Plasma energy: theory against experiment

C40 TaSi2: calculated: PBEsol+SOC 3.5 eV; r2SCAN, from the Fermi surface 3.65 eV; r2SCAN 3.65 eV | measured: 2.6 eV (Drude fit to optical constants); 3.45 eV (optical); 2.7 eV (optical)
body-centered cubic Nb: calculated: PBEsol 9.417 eV; LDA 9.523 eV; r2SCAN 9.27 eV | measured: 7.21 eV (from infrared Drude fit, optical); 7.91 eV (from infrared Drude fit, optical)
fcc Ag: calculated: PBE 8.989 eV; PBEsol 9.207 eV; r2SCAN 9.333 eV | measured: 9.2 eV (Drude fit with constant interband permittivity); 9.12 eV (Drude model)
moncheite (PtTe2): calculated: PBE 4.163 eV; PBEsol 4.75 eV; r2SCAN 3.55 eV | measured: 3.43 eV (in the basal plane, 10 K, Drude-Lorentz fit to infrared conductivity)